{"formula": "CoPtF6", "sg": "R-3", "case": "+1.6% biaxial strain parallel to (10-10), zero out-of-plane strain", "xc": "DFT-HSE06", "average nearest-neighbor distance [angstrom]": 1.949, "shortest center-to-vertex distance in the Co coordination polyhedron [angstrom]": 2.036, "distance from Co to its farthest first-shell neighbor [angstrom]": 2.053}
{"formula": "CrIrTe", "sg": "Cmcm", "xc": "HSE06+D3(BJ)", "atomic volume [Å^3/atom]": 18.4}
{"formula": "In4AlPAs4", "sg": "Imm2", "case": "+1% uniaxial strain parallel to [100]", "xc": "DFT-r2SCAN", "atomic volume [Å^3/atom]": 26.8}
{"formula": "VGa", "sg": "Cmcm", "case": "+0.75% biaxial strain parallel to (001)", "xc": "CHGNet 0.3.0 (machine-learned potential)", "atomic volume [Å^3/atom]": 14.3}
{"formula": "SrMgGaAl2", "sg": "Imm2", "xc": "DFT-r2SCAN", "E_f [eV per atom]": -0.34}
{"formula": "Ti5MoCo4", "sg": "P4/mmm", "xc": "r²SCAN+rVV10", "N(E) within ~0.2 eV of E_F [states/eV per atom]": 0.973}
{"formula": "RhCuAl6", "sg": "Fm-3m", "xc": "DFT-PBEsol", "remark": "without LO-TO splitting", "highest Γ-point phonon frequency [1/cm]": 404}
{"formula": "Mo", "sg": "Im-3m", "xc": "PBEsol+DMFT", "largest long-lived d-shell local moment in the paramagnetic state [μ_B]": 0.055, "largest instantaneous d-shell magnetic moment [μ_B]": 1.749, "QP mass enhancement": 1.100}
{"formula": "MgZnInSn", "sg": "P3m1", "xc": "DFT-r2SCAN", "atomic volume [Å^3/atom]": 24.1}
{"formula": "TiZn2Si", "sg": "P4/mmm", "case": "+1% biaxial strain parallel to (001)", "xc": "DFT-r2SCAN", "lattice strain Δd/d_0 of the (001) planes [%]": -0.576}
{"formula": "HgSe", "sg": "P3_221", "case": "-2.25% uniaxial strain parallel to [1-100]", "xc": "DFT-PBEsol", "atomic volume [Å^3/atom]": 25.1, "experimental value": "unstrained HgSe (F-43m): volume 28.07 Å³/atom (diffraction)"}
{"formula": "Sr2GeI6", "sg": "R-3m", "xc": "HSE06+D3(BJ)", "bulk modulus [GPa]": 16}
{"formula": "Mg3Zn3GeO8", "sg": "C2/m", "xc": "r²SCAN+D3(BJ)-ATM", "E_f [eV per atom]": -2.22}
{"formula": "RbCdInBr6", "sg": "P312", "xc": "SevenNet-l3i5 (machine-learned potential)", "bulk modulus [GPa]": 12}
{"formula": "K2Li2PtO4", "sg": "C2/m", "xc": "DFT-PBEsol", "E_f [eV per atom]": -1.39}
{"formula": "TaO", "sg": "Fm-3m", "xc": "DFT-PBEsol", "E_f [eV per atom]": -1.05}
{"formula": "B2 PdCu", "sg": "Pm-3m", "case": "-0.5% biaxial strain in the (111) plane", "xc": "HISS", "theoretical E_gap [eV]": 0.00, "experimental value": "unstrained PdCu (Pm-3m): band gap 0 eV (metallic, no gap)"}
{"formula": "Ni2AuGa", "sg": "Fm-3m", "xc": "DFT-PBEsol", "lowest zone-center optical phonon frequency (negative if imaginary) [1/cm]": 151.6}
{"formula": "TiRhCuGa", "sg": "F-43m", "xc": "r²SCAN+rVV10", "N(E) within ~0.2 eV of E_F [states/eV per atom]": 0.748, "average v_F [10⁵ m/s]": 3.059}
{"formula": "MgIn2GeN4", "sg": "I-42m", "xc": "DFT-HSE06", "theoretical E_g (direct) [eV]": 1.956}
{"formula": "SnSi2", "sg": "P3m1", "xc": "DFT-PBEsol", "atomic volume [Å^3/atom]": 24.5}
{"formula": "Ti2Ge", "sg": "P4/nmm", "xc": "r²SCAN+rVV10", "theoretical E_gap [eV]": 0.00}
{"formula": "WNb", "sg": "P2_1/m", "case": "in the unit cell of TaNb", "xc": "TPSS", "theoretical E_gap [eV]": 0.00}
{"formula": "Li3Te", "sg": "Pm-3m", "case": "in the unit cell of Ag3Te", "xc": "TM", "remark": "doubtful", "average v_F [10⁵ m/s]": 7.239}